| formula | symmetry | case | functional | result | experiment |
|---|---|---|---|---|---|
| Pt2Si | P-62m | - | r2SCAN | density 15.89 g/cm³; mean distance to the nearest neighbour 2.410 Å; lattice constant a 6.472 Å; lattice constant c 3.614 Å; mean distance from the Pt site to its first shell of neighbours 2.683 Å | density 16.271 g/cm³ (β, Fe2P type, X-ray density), a = 6.44, c = 3.573 Å (Fe2P type) |
| BiSbS<sub>2</sub>F<sub>2</sub> | Pmn2<sub>1</sub> | - | r2SCAN+D3(BJ)-ATM+SOC | energy of formation -1.27 eV/atom | - |
| In<sub>2</sub>Ga<sub>2</sub>AlSb<sub>5</sub> | I-4m2 | - | PBEsol | shear modulus (Hill average) 25.37 GPa; Young's modulus (Hill average) 64.65 GPa; elastic constant C11 85.80 GPa; elastic constant C12 21.32 GPa; elastic constant C13 36.11 GPa; elastic constant C33 71.09 GPa | - |
| InGeCrF<sub>6</sub> | P3 | +1.5% uniaxial strain along [11-20] | PBEsol+DMFT | largest lasting moment of a d shell in the paramagnet 2.960 μB; largest instantaneous moment of a d shell 3.041 μB | - |
| RbCdP | P6<sub>3</sub>/mmc | - | GAM | hole mass (harmonic mean over directions) 0.097 m_e; shear modulus (Hill average) 17.68 GPa; Young's modulus (Hill average) 43.29 GPa; elastic constant C11 74.59 GPa; elastic constant C12 24.27 GPa | - |
| Na<sub>2</sub>TaBiO<sub>6</sub> | R3 | at 4 GPa | HSE06 | theoretical smallest direct gap 3.333 eV | - |
| CaTi2O4-type MgAl<sub>2</sub>O<sub>4</sub> | - | - | rigid-ion Morse (force field) | volume 8.5 Å³/atom | MgAl2O4 (Fd-3m): volume 9.87 Å³/atom (diffraction) |
| SnSb<sub>2</sub>Te<sub>4</sub> | R-3m | - | LDA | lowest optical phonon at the zone centre (negative if imaginary) 38.59 cm⁻¹ | - |
| Y<sub>2</sub>AlAg | Fm-3m | - | PBEsol | theoretical band gap 0.00 eV | - |
| InGaP<sub>2</sub> | R3m | - | PET-MAD-S 1.6 (machine-learned potential) | lowest optical phonon at the zone centre (negative if imaginary) 48.14 cm⁻¹ | - |
| Ti<sub>2</sub>IrSi<sub>2</sub> | Immm | - | PBEsol+DMFT | largest lasting moment of a d shell in the paramagnet 0.155 μB; largest instantaneous moment of a d shell 1.637 μB; mass enhancement of the quasiparticles 1.139 | - |
| IrSnTe | P21/c | on the lattice of IrSnSe | r2SCAN | lowest optical phonon at the zone centre (negative if imaginary) 72.15 cm⁻¹ | - |